Relaxed structures from a DFT study of P on Te's site in CdTe (F-43m)

They can include metastable forms and reference structures, such as a clean host or a free molecule. Learned potentials proposed many of the starting structures, and made any amorphous part.

A periodic cell (Cd27PTe26, charge -1), relaxed in r2SCAN+rVV10:
54
Lattice="9.7754 0 -9.7754 0 9.7754 -9.7754 9.7754 9.7754 0" pbc="T T T"
Cd 16.299 16.305 -19.523
Cd 9.96 9.965 -19.371
Cd 12.848 12.866 -19.365
Te 14.63 14.625 -17.962
P 11.402 11.411 -17.918
Te 17.956 17.954 -17.948
Cd 12.855 9.964 -16.472
Cd 9.953 12.859 -16.477
Cd 9.768 6.556 -16.281
Cd 6.55 9.775 -16.281
Cd 16.255 13.047 -16.286
Cd 13.043 16.26 -16.289
Te 11.432 8.179 -14.694
Te 8.176 11.434 -14.694
Te 14.627 11.365 -14.702
Te 11.368 14.623 -14.706
Te 17.924 14.648 -14.667
Te 14.659 17.913 -14.669
Cd 9.769 9.78 -13.064
Cd 13.041 13.05 -13.075
Cd 9.774 3.273 -12.995
Cd 6.518 6.516 -13.035
Cd 13.015 6.531 -13.032
Cd 3.272 9.774 -13
Cd 16.297 9.815 -13.034
Cd 6.518 13.027 -13.031
Cd 9.811 16.301 -13.035
Te 11.44 4.856 -11.368
Te 8.146 8.142 -11.407
Te 14.671 8.145 -11.406
Te 4.856 11.435 -11.373
Te 11.407 11.404 -11.421
Te 17.96 11.368 -11.368
Te 14.661 14.648 -11.405
Te 8.15 14.667 -11.406
Te 11.38 17.951 -11.373
Cd 6.556 3.273 -9.781
Cd 9.772 6.498 -9.782
Cd 3.272 6.553 -9.785
Cd 6.487 9.778 -9.786
Cd 13.035 9.786 -9.775
Cd 9.779 13.039 -9.773
Te 8.184 4.854 -8.115
Te 11.409 8.13 -8.147
Te 4.857 8.178 -8.121
Te 8.132 11.401 -8.147
Te 14.678 11.4 -8.147
Te 11.404 14.673 -8.147
Cd 3.257 3.263 -6.517
Cd 6.521 6.531 -6.543
Cd 9.778 9.783 -6.519
Te 4.889 4.891 -4.89
Te 8.147 8.142 -4.884
Te 11.405 11.398 -4.874

A periodic cell (Cd27PTe26, charge +1), relaxed in r2SCAN+rVV10:
54
Lattice="9.7754 0 -9.7754 0 9.7754 -9.7754 9.7754 9.7754 0" pbc="T T T"
Te 17.992 17.973 -17.869
Te 13.96 13.951 -17.743
P 12.14 12.114 -17.639
Cd 13.1 10.088 -16.384
Cd 10.114 13.082 -16.391
Cd 16.157 12.915 -16.205
Cd 12.902 16.15 -16.21
Te 11.47 8.293 -14.798
Te 8.287 11.477 -14.804
Te 17.825 14.691 -14.8
Te 14.687 17.824 -14.814
Te 14.672 11.361 -14.41
Te 11.354 14.669 -14.408
Cd 9.786 9.808 -13.098
Cd 6.517 6.541 -13.05
Cd 16.321 9.726 -12.899
Cd 9.716 16.319 -12.881
Cd 13.046 13.053 -12.842
Te 11.327 4.938 -11.588
Te 4.934 11.312 -11.601
Te 8.168 8.161 -11.466
Te 14.556 8.105 -11.366
Te 17.939 11.523 -11.402
Te 11.518 17.932 -11.388
Te 11.358 11.362 -11.341
Te 8.095 14.558 -11.346
Te 14.72 14.719 -11.328
Cd 9.746 6.511 -9.819
Cd 6.506 9.759 -9.829
Cd 6.551 3.342 -9.671
Cd 3.332 6.55 -9.665
Cd 12.971 9.774 -9.683
Cd 9.765 12.982 -9.674
Te 14.669 11.404 -8.166
Te 11.419 14.653 -8.152
Te 8.248 4.885 -8.076
Te 11.384 8.055 -8.124
Te 4.91 8.227 -8.084
Te 8.059 11.374 -8.121
Cd 9.729 9.73 -6.555
Cd 6.52 0.094 -6.489
Cd 0.096 6.513 -6.483
Cd 6.57 6.561 -6.521
Cd 13.039 13.023 -6.527
Te 4.9 4.899 -4.952
Te 11.373 11.367 -4.957
Te 8.152 8.14 -4.806
Cd 6.555 3.256 -3.406
Cd 3.243 6.565 -3.41
Cd 13.064 9.714 -3.447
Cd 9.724 13.08 -3.443
Cd 2.849 2.846 -0.535
Cd 6.784 6.805 -0.252
Cd 9.599 9.611 -0.292

A periodic cell (Cd64PTe63, charge -1), relaxed in r2SCAN+rVV10:
128
Lattice="-13.0339 0 13.0339 0 13.0339 13.0339 -13.0339 13.0339 0" pbc="T T T"
Cd -6.505 3.252 3.255
Cd -9.783 6.531 3.252
Cd -13.04 9.817 3.266
Cd -16.252 13.031 3.265
Te -4.884 4.888 4.889
Te -8.149 8.153 4.887
Te -11.373 11.445 4.85
Te -14.627 14.699 4.851
Cd -9.78 3.252 6.531
Cd -13.034 6.52 6.521
Cd -6.521 6.518 6.513
Cd -16.292 9.775 6.515
Cd -9.792 9.799 6.495
Cd -19.545 13.03 6.523
Cd -13.04 13.033 6.477
Cd -16.274 16.279 6.497
Te -11.396 8.148 8.145
Te -4.887 8.145 8.146
Te -14.66 11.409 8.138
Te -8.147 11.405 8.14
Te -17.923 14.672 8.147
Te -11.404 14.664 8.126
Te -14.665 17.922 8.141
Te -8.146 4.889 8.151
Cd -13.038 3.266 9.819
Cd -16.29 6.515 9.777
Cd -9.79 6.499 9.795
Cd -19.552 9.775 9.776
Cd -13.038 9.773 9.77
Cd -6.517 9.78 9.776
Cd -22.803 13.031 9.818
Cd -16.299 13.03 9.769
Cd -9.783 13.04 9.762
Cd -19.573 16.279 9.797
Cd -13.03 16.286 9.762
Cd -16.288 19.552 9.778
Te -11.371 4.852 11.444
Te -14.659 8.142 11.408
Te -8.145 8.142 11.403
Te -17.93 11.409 11.408
Te -11.402 11.401 11.401
Te -4.882 11.405 11.405
Te -21.221 14.699 11.445
Te -14.667 14.662 11.4
Te -8.145 14.657 11.402
Te -17.924 17.92 11.403
Te -11.41 17.921 11.403
Te -14.661 21.186 11.407
Cd -16.251 3.264 13.03
Cd -19.547 6.52 13.033
Cd -13.039 6.48 13.029
Cd -22.803 9.816 13.029
Cd -16.299 9.773 13.03
Cd -9.781 9.764 13.038
Cd -19.592 13.033 13.028
Cd -13.039 13.03 13.029
Cd -6.503 13.041 13.04
Cd -16.305 16.285 13.039
Cd -9.773 16.294 13.031
Cd -19.569 19.531 13.046
Cd -13.026 19.565 13.042
Cd -16.269 22.833 13.051
Cd -25.88 13.222 13.221
Cd -23.001 16.107 13.225
Te -21.218 17.884 14.629
Te -14.624 24.479 14.633
Te -14.625 4.852 14.696
Te -17.924 8.148 14.672
Te -11.405 8.128 14.663
Te -21.219 11.445 14.694
Te -14.667 11.401 14.665
Te -8.143 11.401 14.658
P -24.44 14.662 14.665
Te -17.942 14.663 14.664
Te -11.405 14.659 14.663
Te -4.867 14.664 14.664
Te -14.664 17.921 14.658
Te -8.145 17.922 14.669
Te -17.92 21.181 14.653
Te -11.405 21.203 14.664
Cd -22.997 13.222 16.105
Cd -25.883 16.106 16.104
Cd -16.274 6.498 16.278
Cd -19.573 9.799 16.276
Cd -13.03 9.764 16.287
Cd -16.306 13.04 16.285
Cd -9.772 13.029 16.296
Cd -19.593 16.298 16.297
Cd -13.037 16.294 16.296
Cd -22.806 19.511 16.296
Cd -16.296 19.554 16.293
Cd -19.547 22.805 16.294
Te -14.665 8.142 17.922
Te -17.927 11.405 17.921
Te -11.409 11.401 17.925
Te -21.219 14.63 17.882
Te -14.665 14.657 17.923
Te -8.144 14.662 17.926
Te -24.473 17.883 17.882
Te -17.926 17.915 17.917
Te -11.4 17.921 17.923
Te -21.185 21.174 17.918
Te -14.658 21.184 17.917
Te -17.915 24.443 17.916
Cd -16.292 9.78 19.55
Cd -19.572 13.05 19.53
Cd -22.806 16.299 19.508
Cd -26.054 19.532 19.53
Cd -19.552 19.549 19.549
Cd -13.027 13.041 19.566
Cd -16.295 16.294 19.555
Cd -22.808 22.805 19.555
Te -14.663 11.405 21.186
Te -17.921 14.653 21.18
Te -11.405 14.664 21.203
Te -21.184 17.915 21.175
Te -14.658 17.916 21.186
Te -24.449 21.18 21.182
Te -17.921 21.177 21.18
Te -21.185 24.443 21.187
Cd -16.27 13.051 22.83
Cd -19.547 16.293 22.806
Cd -22.809 19.553 22.805
Cd -26.052 22.832 22.832
Te -17.916 17.916 24.443
Te -21.185 21.184 24.444
Te -14.624 14.631 24.479
Te -24.47 24.477 24.479

A periodic cell (Cd64PTe63, charge +1), relaxed in r2SCAN+rVV10:
128
Lattice="-13.0339 0 13.0339 0 13.0339 13.0339 -13.0339 13.0339 0" pbc="T T T"
Cd -6.511 6.529 0.017
Cd -3.27 3.301 0.088
Cd -9.739 9.768 0.09
Cd -3.247 0.074 3.277
Cd -12.964 9.793 3.277
Te -11.334 11.582 4.713
Te -14.497 14.741 4.712
Te -4.884 4.881 4.85
Te -8.159 8.158 4.846
Cd -3.163 3.241 6.376
Cd -9.801 9.877 6.372
Cd -13.021 13.06 6.436
Cd -6.507 6.536 6.456
Cd -3.284 9.755 6.581
Cd -0.124 6.589 6.684
Cd -6.451 12.919 6.681
Cd -9.778 16.297 6.654
Te -11.421 8.211 8.02
Te -17.864 14.655 8.024
Te -8.16 4.884 8.05
Te -14.649 11.431 8.076
Te -4.935 8.114 8.189
Te -8.202 11.338 8.196
Te -11.454 14.63 8.194
Te -14.743 17.879 8.202
Cd -6.523 3.225 9.607
Cd -9.819 6.522 9.608
Cd -13.04 9.787 9.714
Cd -16.29 13.038 9.721
Cd -6.58 9.721 9.82
Cd -9.807 13.015 9.804
Cd -3.267 13.03 9.829
Cd -13.068 16.275 9.809
Cd -6.507 16.296 9.838
Cd -16.365 19.503 9.821
Cd -9.779 19.565 9.837
Cd -13.044 22.807 9.833
Te -11.508 4.939 11.242
Te -21.134 14.562 11.235
Te -8.294 8.107 11.407
Te -14.658 8.157 11.361
Te -17.916 11.415 11.365
Te -11.441 11.37 11.418
Te -4.92 11.366 11.418
Te -14.71 14.641 11.423
Te -8.168 14.652 11.412
Te -17.975 17.782 11.41
Te -11.425 17.909 11.415
Te -14.714 21.159 11.42
Cd -10.181 2.854 12.487
Cd -0.35 12.693 12.699
Cd -6.381 6.669 12.754
Cd -13.082 6.513 13.018
Cd -16.302 9.769 12.996
Cd -19.563 12.995 13.018
Cd -13.076 13.002 13.034
Cd -6.545 13.019 13.025
Cd -9.801 16.276 13.044
Cd -13.059 19.535 13.024
Cd -9.869 9.762 13.11
Cd -16.317 16.215 13.117
Cd -16.374 22.742 13.066
Te -11.437 14.635 14.65
Te -8.156 17.913 14.645
Te -14.59 4.859 14.709
Te -11.432 8.061 14.711
Te -17.91 8.159 14.665
Te -14.697 11.377 14.669
Te -8.18 11.394 14.655
Te -21.211 11.48 14.71
Te -18.016 14.643 14.712
Te -4.913 14.65 14.653
Te -14.675 17.896 14.659
Te -18.012 21.099 14.703
Te -11.422 21.159 14.655
Te -14.723 24.385 14.697
P -23.654 15.447 14.927
Te -21.829 17.275 14.912
Cd -22.734 13.395 16.179
Cd -25.707 16.369 16.176
Cd -16.27 6.514 16.281
Cd -13.072 9.735 16.289
Cd -19.554 9.803 16.279
Cd -6.577 9.787 16.303
Cd -16.34 13.003 16.287
Cd -9.818 13.015 16.288
Cd -13.056 16.253 16.29
Cd -6.539 16.29 16.28
Cd -16.288 19.5 16.303
Cd -9.781 19.53 16.28
Cd -19.673 16.168 16.443
Cd -22.945 19.431 16.439
Te -11.44 11.371 17.906
Te -14.705 14.634 17.906
Te -8.16 14.635 17.891
Te -18.002 17.914 17.886
Te -11.434 17.91 17.892
Te -21.2 21.107 17.883
Te -14.678 21.204 17.869
Te -17.904 24.429 17.869
Te -14.7 8.147 17.965
Te -17.926 11.375 17.965
Te -21.155 14.582 18.192
Te -24.529 17.951 18.194
Cd -9.818 9.702 19.492
Cd -13.091 12.985 19.525
Cd -6.515 13.009 19.505
Cd -16.372 16.261 19.493
Cd -9.806 16.263 19.491
Cd -13.064 19.557 19.502
Cd -16.298 22.81 19.536
Cd -19.569 19.546 19.583
Te -11.441 14.634 21.12
Te -14.748 17.937 21.086
Te -21.17 24.356 21.085
Te -14.679 11.394 21.236
Te -17.906 14.667 21.246
Te -24.442 21.201 21.248
Te -17.921 21.184 21.17
Te -21.162 17.946 21.265
Cd -9.767 12.972 22.647
Cd -13.096 16.312 22.652
Cd -16.301 19.551 22.803
Cd -19.554 22.806 22.805
Te -14.672 14.748 24.44
Te -24.36 24.436 24.444
Te -17.897 17.934 24.473
Te -21.174 21.21 24.473

A periodic cell (Cd27PTe26, charge +1), relaxed in HSE06:
54
Lattice="9.7754 0 -9.7754 0 9.7754 -9.7754 9.7754 9.7754 0" pbc="T T T"
Te 17.989 17.971 -17.879
Te 13.934 13.926 -17.688
P 12.136 12.111 -17.641
Cd 13.11 10.09 -16.382
Cd 10.114 13.094 -16.39
Cd 16.164 12.91 -16.205
Cd 12.898 16.157 -16.211
Te 11.469 8.293 -14.797
Te 8.287 11.476 -14.801
Te 17.825 14.689 -14.798
Te 14.685 17.821 -14.808
Te 14.673 11.377 -14.42
Te 11.372 14.669 -14.419
Cd 9.789 9.809 -13.092
Cd 6.516 6.537 -13.049
Cd 16.318 9.735 -12.907
Cd 9.725 16.315 -12.891
Cd 13.048 13.054 -12.849
Te 11.319 4.933 -11.596
Te 4.929 11.303 -11.607
Te 8.163 8.159 -11.467
Te 14.569 8.115 -11.367
Te 17.938 11.515 -11.402
Te 11.509 17.929 -11.388
Te 11.364 11.369 -11.34
Te 8.107 14.569 -11.348
Te 14.717 14.715 -11.331
Cd 9.747 6.514 -9.819
Cd 6.508 9.76 -9.826
Cd 6.551 3.341 -9.677
Cd 3.331 6.548 -9.67
Cd 12.971 9.773 -9.685
Cd 9.765 12.982 -9.676
Te 14.67 11.405 -8.165
Te 11.417 14.655 -8.151
Te 8.243 4.891 -8.08
Te 11.378 8.064 -8.12
Te 4.912 8.226 -8.089
Te 8.067 11.371 -8.118
Cd 6.52 0.087 -6.491
Cd 0.09 6.515 -6.486
Cd 6.572 6.564 -6.514
Cd 9.727 9.729 -6.545
Cd 13.037 13.022 -6.529
Te 4.9 4.898 -4.952
Te 11.373 11.369 -4.958
Te 8.153 8.142 -4.796
Cd 13.058 9.703 -3.452
Cd 6.558 3.26 -3.401
Cd 3.249 6.568 -3.407
Cd 9.713 13.075 -3.447
Cd 2.857 2.854 -0.535
Cd 6.785 6.803 -0.252
Cd 9.595 9.605 -0.291

A periodic cell (Cd27PTe26, charge -1), relaxed in HSE06:
54
Lattice="9.7754 0 -9.7754 0 9.7754 -9.7754 9.7754 9.7754 0" pbc="T T T"
Cd 16.299 16.305 -19.523
Cd 9.96 9.965 -19.371
Cd 12.848 12.866 -19.365
Te 14.63 14.625 -17.962
P 11.402 11.411 -17.918
Te 17.956 17.954 -17.948
Cd 12.855 9.964 -16.472
Cd 9.953 12.859 -16.477
Cd 9.768 6.556 -16.281
Cd 6.55 9.775 -16.281
Cd 16.255 13.047 -16.286
Cd 13.043 16.26 -16.289
Te 11.432 8.179 -14.694
Te 8.176 11.434 -14.694
Te 14.627 11.365 -14.702
Te 11.368 14.623 -14.706
Te 17.924 14.648 -14.667
Te 14.659 17.913 -14.669
Cd 9.769 9.78 -13.064
Cd 13.041 13.05 -13.075
Cd 9.774 3.273 -12.995
Cd 6.518 6.516 -13.035
Cd 13.015 6.531 -13.032
Cd 3.272 9.774 -13
Cd 16.297 9.815 -13.034
Cd 6.518 13.027 -13.031
Cd 9.811 16.301 -13.035
Te 11.44 4.856 -11.368
Te 8.146 8.142 -11.407
Te 14.671 8.145 -11.406
Te 4.856 11.435 -11.373
Te 11.407 11.404 -11.421
Te 17.96 11.368 -11.368
Te 14.661 14.648 -11.405
Te 8.15 14.667 -11.406
Te 11.38 17.951 -11.373
Cd 6.556 3.273 -9.781
Cd 9.772 6.498 -9.782
Cd 3.272 6.553 -9.785
Cd 6.487 9.778 -9.786
Cd 13.035 9.786 -9.775
Cd 9.779 13.039 -9.773
Te 8.184 4.854 -8.115
Te 11.409 8.13 -8.147
Te 4.857 8.178 -8.121
Te 8.132 11.401 -8.147
Te 14.678 11.4 -8.147
Te 11.404 14.673 -8.147
Cd 3.257 3.263 -6.517
Cd 6.521 6.531 -6.543
Cd 9.778 9.783 -6.519
Te 4.889 4.891 -4.89
Te 8.147 8.142 -4.884
Te 11.405 11.398 -4.874

A periodic cell (Cd27PTe26, net moment 1 μB), relaxed in HSE06:
54
Lattice="9.7754 0 -9.7754 0 9.7754 -9.7754 9.7754 9.7754 0" pbc="T T T"
Cd 16.298 16.309 -19.529
Cd 9.955 9.957 -19.377
Cd 12.846 12.88 -19.365
Te 14.629 14.62 -17.962
P 11.405 11.392 -17.923
Te 17.953 17.949 -17.946
Cd 12.858 9.96 -16.468
Cd 9.961 12.876 -16.481
Cd 9.77 6.555 -16.281
Cd 6.546 9.781 -16.282
Cd 16.256 13.048 -16.285
Cd 13.042 16.265 -16.29
Te 11.431 8.174 -14.691
Te 8.179 11.431 -14.697
Te 14.626 11.36 -14.702
Te 11.369 14.62 -14.703
Te 17.923 14.647 -14.667
Te 14.66 17.911 -14.668
Cd 9.768 9.786 -13.061
Cd 13.042 13.049 -13.073
Cd 9.771 3.276 -12.996
Cd 6.517 6.519 -13.035
Cd 13.021 6.536 -13.03
Cd 3.271 9.781 -13.006
Cd 16.296 9.819 -13.034
Cd 9.804 16.309 -13.036
Te 11.438 4.854 -11.369
Te 8.145 8.14 -11.407
Te 14.671 8.143 -11.406
Te 4.854 11.431 -11.371
Te 11.407 11.399 -11.421
Te 17.959 11.364 -11.368
Te 14.661 14.646 -11.407
Te 8.152 14.661 -11.404
Te 11.383 17.946 -11.375
Cd 6.555 3.275 -9.782
Cd 9.772 6.506 -9.779
Cd 3.272 6.552 -9.783
Cd 6.491 9.785 -9.784
Cd 13.034 9.788 -9.774
Cd 9.781 13.037 -9.771
Te 8.183 4.851 -8.115
Te 11.409 8.128 -8.145
Te 4.859 8.174 -8.123
Te 8.133 11.398 -8.145
Te 14.677 11.397 -8.148
Te 11.404 14.668 -8.147
Cd 6.522 6.538 -6.536
Cd 9.779 9.787 -6.519
Cd 13.031 13.037 -6.52
Te 4.888 4.885 -4.891
Te 8.147 8.142 -4.883
Te 11.403 11.396 -4.874
Cd 6.518 3.266 -3.255

A periodic cell (Cd27PTe26, charge +1), relaxed in DD-RSH-CAM:
54
Lattice="9.7754 0 -9.7754 0 9.7754 -9.7754 9.7754 9.7754 0" pbc="T T T"
Te 17.99 17.972 -17.877
Te 13.929 13.921 -17.706
P 12.135 12.111 -17.649
Cd 13.112 10.088 -16.381
Cd 10.112 13.094 -16.389
Cd 16.159 12.912 -16.209
Cd 12.9 16.152 -16.215
Te 11.47 8.297 -14.8
Te 8.291 11.477 -14.804
Te 17.82 14.692 -14.803
Te 14.688 17.817 -14.814
Te 14.673 11.376 -14.417
Te 11.371 14.669 -14.416
Cd 9.788 9.809 -13.093
Cd 6.517 6.537 -13.048
Cd 16.318 9.734 -12.902
Cd 9.724 16.315 -12.886
Cd 13.048 13.054 -12.847
Te 11.318 4.94 -11.599
Te 4.936 11.302 -11.611
Te 8.165 8.16 -11.467
Te 14.565 8.111 -11.363
Te 17.942 11.518 -11.399
Te 11.512 17.934 -11.384
Te 11.363 11.368 -11.341
Te 8.102 14.566 -11.343
Te 14.718 14.717 -11.33
Cd 9.747 6.513 -9.819
Cd 6.509 9.759 -9.826
Cd 6.551 3.341 -9.676
Cd 3.332 6.548 -9.669
Cd 12.971 9.772 -9.685
Cd 9.765 12.981 -9.676
Te 14.67 11.405 -8.166
Te 11.417 14.655 -8.152
Te 8.244 4.891 -8.078
Te 11.379 8.062 -8.12
Te 4.912 8.226 -8.087
Te 8.065 11.373 -8.118
Cd 6.521 0.088 -6.491
Cd 0.091 6.516 -6.485
Cd 6.572 6.564 -6.514
Cd 9.726 9.728 -6.547
Cd 13.037 13.021 -6.529
Te 4.9 4.899 -4.953
Te 11.373 11.369 -4.956
Te 8.154 8.143 -4.795
Cd 13.062 9.7 -3.454
Cd 6.561 3.26 -3.404
Cd 3.249 6.571 -3.41
Cd 9.711 13.079 -3.45
Cd 2.852 2.849 -0.55
Cd 9.612 9.622 -0.271
Cd 6.767 6.785 -0.232

A periodic cell (Cd27PTe26, charge -1), relaxed in DD-RSH-CAM:
54
Lattice="9.7754 0 -9.7754 0 9.7754 -9.7754 9.7754 9.7754 0" pbc="T T T"
Cd 16.299 16.305 -19.523
Cd 9.96 9.965 -19.371
Cd 12.848 12.866 -19.365
Te 14.63 14.625 -17.962
P 11.402 11.411 -17.918
Te 17.956 17.954 -17.948
Cd 12.855 9.964 -16.472
Cd 9.953 12.859 -16.477
Cd 9.768 6.556 -16.281
Cd 6.55 9.775 -16.281
Cd 16.255 13.047 -16.286
Cd 13.043 16.26 -16.289
Te 11.432 8.179 -14.694
Te 8.176 11.434 -14.694
Te 14.627 11.365 -14.702
Te 11.368 14.623 -14.706
Te 17.924 14.648 -14.667
Te 14.659 17.913 -14.669
Cd 9.769 9.78 -13.064
Cd 13.041 13.05 -13.075
Cd 9.774 3.273 -12.995
Cd 6.518 6.516 -13.035
Cd 13.015 6.531 -13.032
Cd 3.272 9.774 -13
Cd 16.297 9.815 -13.034
Cd 6.518 13.027 -13.031
Cd 9.811 16.301 -13.035
Te 11.44 4.856 -11.368
Te 8.146 8.142 -11.407
Te 14.671 8.145 -11.406
Te 4.856 11.435 -11.373
Te 11.407 11.404 -11.421
Te 17.96 11.368 -11.368
Te 14.661 14.648 -11.405
Te 8.15 14.667 -11.406
Te 11.38 17.951 -11.373
Cd 6.556 3.273 -9.781
Cd 9.772 6.498 -9.782
Cd 3.272 6.553 -9.785
Cd 6.487 9.778 -9.786
Cd 13.035 9.786 -9.775
Cd 9.779 13.039 -9.773
Te 8.184 4.854 -8.115
Te 11.409 8.13 -8.147
Te 4.857 8.178 -8.121
Te 8.132 11.401 -8.147
Te 14.678 11.4 -8.147
Te 11.404 14.673 -8.147
Cd 3.257 3.263 -6.517
Cd 6.521 6.531 -6.543
Cd 9.778 9.783 -6.519
Te 4.889 4.891 -4.89
Te 8.147 8.142 -4.884
Te 11.405 11.398 -4.874

A periodic cell (Cd27PTe26, net moment 1 μB), relaxed in DD-RSH-CAM:
54
Lattice="9.7754 0 -9.7754 0 9.7754 -9.7754 9.7754 9.7754 0" pbc="T T T"
Cd 16.297 16.309 -19.537
Cd 9.947 9.948 -19.385
Cd 12.845 12.892 -19.367
Te 14.635 14.626 -17.959
P 11.404 11.381 -17.924
Te 17.95 17.943 -17.945
Cd 12.864 9.95 -16.461
Cd 9.961 12.89 -16.48
Cd 9.772 6.548 -16.284
Cd 6.541 9.782 -16.288
Cd 16.263 13.045 -16.286
Cd 13.041 16.272 -16.292
Te 11.431 8.166 -14.688
Te 8.179 11.431 -14.699
Te 14.632 11.361 -14.698
Te 11.371 14.626 -14.696
Te 17.924 14.65 -14.667
Te 14.662 17.915 -14.667
Cd 9.773 9.784 -13.057
Cd 13.042 13.045 -13.067
Cd 9.771 3.272 -13.002
Cd 6.518 6.518 -13.035
Cd 13.027 6.534 -13.032
Cd 3.265 9.781 -13.012
Cd 16.296 9.811 -13.033
Te 11.437 4.857 -11.377
Te 8.146 8.143 -11.406
Te 14.668 8.143 -11.407
Te 4.853 11.432 -11.372
Te 11.406 11.4 -11.414
Te 17.955 11.366 -11.373
Te 14.661 14.649 -11.405
Te 8.152 14.659 -11.403
Te 11.383 17.941 -11.379
Cd 6.549 3.271 -9.781
Cd 3.269 6.546 -9.78
Cd 9.773 6.506 -9.779
Cd 6.495 9.784 -9.779
Cd 13.036 9.788 -9.774
Cd 9.784 13.039 -9.769
Te 8.176 4.855 -8.116
Te 11.406 8.135 -8.147
Te 4.863 8.167 -8.121
Te 8.14 11.399 -8.147
Te 14.673 11.402 -8.147
Te 11.406 14.668 -8.145
Cd 6.521 6.534 -6.527
Cd 9.78 9.788 -6.517
Cd 13.03 13.038 -6.521
Te 4.885 4.883 -4.892
Te 8.147 8.142 -4.885
Te 11.405 11.402 -4.878
Cd 6.518 3.274 -3.257
Cd 9.794 6.532 -3.26
